DFT results

## orthorhombic BaCu2Ga5 (Immm, #71)
r2SCAN results
states at the Fermi level per eV per atom of its element (Ba 5d): 0.36
states at the Fermi level per eV per atom of its element (Cu 3d): 0.12
states at the Fermi level per eV per atom of its element (Ga 4s): 0.086
states at the Fermi level per eV per atom of its element (Ga 4p): 0.29

## monoclinic Ag2CrTi2S6 (C2/m, #12)
r2SCAN results
mean Bader charge (Ag): 0.49 e
mean Bader charge (Cr): 1.40 e
mean Bader charge (Ti): 1.80 e
mean Bader charge (S): -1.00 e

## triclinic BaAg2SiTeSe3 (P1, #1)
r2SCAN+rVV10 results
volume: 27.1 Å³ per atom

## tetragonal La3ScAg4 (P4/mmm, #123)
r2SCAN results
magnetisation: 0.010 T
spin polarisation at Fermi level: 7 %

## orthorhombic La3IrIn (Cmmm, #65)
r2SCAN results
field gradient Vzz (In): 10.6 ×10²¹ V/m²
field gradient's asymmetry (In): 0.71
quadrupole coupling size (In): 199 MHz
highest NQR line (In): 31.7 MHz

## tetragonal PuCuPO (P4/nmm, #129)
r2SCAN results
net magnetic moment: 1.05 μB per atom

## tetragonal Na2MnGe2Se6 (I4/mcm, #140)
r2SCAN+rVV10 results
electrons per atom (filled shells, Mn 3d): 5.3
band centre from the valence band top (filled shells, Mn 3d): -2.49 eV
electrons per atom (filled shells, Ge 4s): 1.3
band centre from the valence band top (filled shells, Ge 4s): -9.43 eV
electrons per atom (filled shells, Ge 4p): 2.3
electrons per atom (filled shells, Se 4p): 4.6

## Li2PbTa2O7 (I4/mmm)
r2SCAN results
elastic constant (C11): 359 GPa
elastic constant (C12): 105 GPa
elastic constant (C13): 70.0 GPa
elastic constant (C33): 99.9 GPa
elastic constant (C44): 84.2 GPa
elastic constant (C66): 87.2 GPa

## hexagonal yttrium dialuminide (P6_3/mmc, #194)
r2SCAN results
states at the Fermi level: 0.60 per eV per atom

## Sr4Au3Al (Pmm2)
r2SCAN results
mean Bader charge (Sr): 1.31 e
mean Bader charge (Au): -1.66 e
mean Bader charge (Al): -0.29 e

## monoclinic iron monoaluminide (Cm, #8)
r2SCAN results
volume: 12.9 Å³ per atom
observed: FeAl (Pm-3m): volume 12.32 Å³/atom (diffraction)

## tetragonal Ta5RuPt4 (P4/mmm, #123)
r2SCAN results
interband ε2 (0.5 eV): 86
interband ε2 (0.75 eV): 56
interband ε2 (1 eV): 35
interband ε2 (1.25 eV): 29
interband ε2 (1.5 eV): 28
interband ε2 (2 eV): 29

## Y3Pt2Ga9 (Immm)
r2SCAN results
elastic constant (C11): 178 GPa
elastic constant (C12): 59.2 GPa
elastic constant (C13): 64.5 GPa
elastic constant (C22): 145 GPa
elastic constant (C23): 61.5 GPa
elastic constant (C33): 204 GPa

## SrCu5Al7 (Imm2)
r2SCAN results
shear modulus: 75.4 GPa
Young's modulus: 182 GPa
Poisson ratio: 0.21
density: 5.01 g/cm³
hydrostatic bulk modulus: 103 GPa
universal anisotropy index: 0.09

## triclinic C6H8BaN6O8 (P-1, #2)
r2SCAN+rVV10 results
elastic constant (C44): 23.0 GPa
elastic constant (C55): 14.3 GPa
elastic constant (C66): 21.4 GPa
elastic constant (C14): -4.3 GPa
elastic constant (C15): 2.8 GPa
elastic constant (C16): -8.4 GPa

## SrPd4SbP2 (P4/mmm)
r2SCAN results
plasma frequency: 4.81 eV
rms Fermi velocity: 6.12 ×10⁵ m/s
resistivity times mean free path: 13.3 ×10⁻¹⁶ Ω m²
lowest plasma frequency: 4.44 eV
highest plasma frequency: 4.98 eV
resistivity times mean free path along best axis: 12.6 ×10⁻¹⁶ Ω m²

## tetragonal NbV4Mn5 (P4/mmm, #123)
r2SCAN results
log moment slope with log volume: 1.71
hydrostatic bulk modulus: 103 GPa

## triclinic Na3Pu4O12 (P-1, #2)
r2SCAN results
electron density of states mass: 4.0 m_e
effective density of conduction states at 300 K: 2e+20 per cm³
distance to the next conduction band of its spin: 0.20 eV
distance to the conduction bottom of the other spin: 0.47 eV
hole mass: 3.7 m_e
hole density of states mass: 3.0 m_e

## ScHf2Co4Si4 (Immm)
r2SCAN results
site moments (Sc): -0.12 μB
site moments (Co): 0.51 μB

## La2YPt9 (R-3m)
r2SCAN results
states at the Fermi level: 0.84 per eV per atom

## hexagonal Ta4AlC2P (P-6m2, #187)
r2SCAN results
electrons per atom (filled shells, P 3p): 3.6
band centre from the Fermi level (filled shells, P 3p): -4.79 eV

## rhombohedral perovskite mercury titanate (R-3c, #167)
r2SCAN results
hole mass (in the ab plane): 2.4 m_e
hole mass (along c): 3.8 m_e

## orthorhombic Rb2NpO3 (Cmc2_1, #36)
r2SCAN results
computed least direct gap: 0.95 eV
computed band gap with spin-orbit coupling: 0.81 eV

## orthorhombic LaPtGa4 (Cmcm, #63)
r2SCAN results
field gradient Vzz (La): 6.89 ×10²¹ V/m²
field gradient's asymmetry (La): 0.14
quadrupole coupling size (La): 34.3 MHz
highest NQR line (La): 7.34 MHz